DFT results

At the r²SCAN level, a sheet of MoTe2 shows an average DOS within approximately ±0.4 eV of the Fermi level of 0.244 states/eV per atom.
According to PBE, nitrogen on the oxygen site in Zr3O [R-3c] (1/8 substitution) has a unit-cell parameter a of 5.659 Å, a c-axis lattice parameter of 15.65 Å, a mean distance between the dopant and its 6 nearest neighbours of 2.250 Å and a relative change in volume per atom of 0.116 %.
According to BLYP, MoWC2 [P-6m2] has an average DOS within approximately ±0.2 eV of the Fermi level of 0.187 states/eV per atom and an average Fermi velocity of 5.484 10⁵ m/s.
According to PBE, the (11-20) CSi3 surface [P3m1] (film 8.4 angstroms in thickness) has an ionisation energy of 4.5 eV.
According to PET-MAD-S 1.6 (machine-learned potential), antimony on the tantalum site in NbTaHf2N4 [P3m1] (1/4 substitution) has a substitution energy of 6.0 eV.
According to HSE06, an isolated sheet of GeSSe [P3m1] (2-layer stack) (remark: doubtful: the step to a band edge, which was taken from another method's bands, may not hold here) has an ionisation energy of 6.5 eV.
At the r²SCAN level, a neutral Se interstitial in zinc-blende BeSe [F-43m] (54-atom cell, Se-rich) (remark: doubtful: it includes the strain energy of another functional's geometry) shows an E_f of 5.0 eV.
According to PET-OMat-S+D3(BJ) (machine-learned potential), a neutral V-on-Si antisite in V6PtSi [Pm-3] (32-atom cell, from the pure elements) has an E_f of 1.7 eV.
According to PBEsol, the (100) SnGe surface [Pmna] (H-terminated 8.6 Å slab) has an EA of 3.9 eV.
At the PBEsol level, the (0001) surface of Ta2WCo9 [R-3m] (6.1 Å film) shows an E_vac − EF of 5.1 eV.
At the PBE level, the (11-20) surface of w-BN [P63mc] (6.4 Å film) shows an EA of 2.9 eV. Experimentally, BN (cubic, F-43m) has an electron affinity of -0.3 eV.
According to PET-OMat-S+D3(BJ) (machine-learned potential), TiO2-II has a cell volume per atom of 10 Å3/atom. In experiments on TiO2 (P42/mnm), the volume is 10.41 Å³/atom (diffraction).
At the rSCAN level, CdYCsSe3 [Cmcm] shows a computed max. energy gap near EF of 2.637 eV and a computed occupied-unoccupied gap of 2.637 eV. Experiment gives it an optical gap of 2.54 eV (for light along the 11.1 Å axis, at an unstated temperature, by optical absorption, on a single crystal).
According to PBE+D3(BJ), carbon on the nitrogen site in AlBNP [P-6m2] (1/12 substitution) (remark: doubtful) has a substitution energy of 3.9 eV.
At the HSE06 level, a (110)-oriented slab of AlSb (thickness ≈ 8 Å, As substituted for the outermost Sb) (remark: doubtful: this k-mesh is coarse for a metal) shows an E_vac − EF of 5.2 eV.
At the PBE level, the (110) sphalerite ZnTe surface (film 4.3 angstroms in thickness) (remark: doubtful: it includes the strain energy of another functional's geometry) shows a surface formation energy of 0.2 J/m². When the (110) surface of ZnTe (F-43m) is measured, the surface energy is 0.56 J/m² ((110) face, fracture energy, fracture experiments).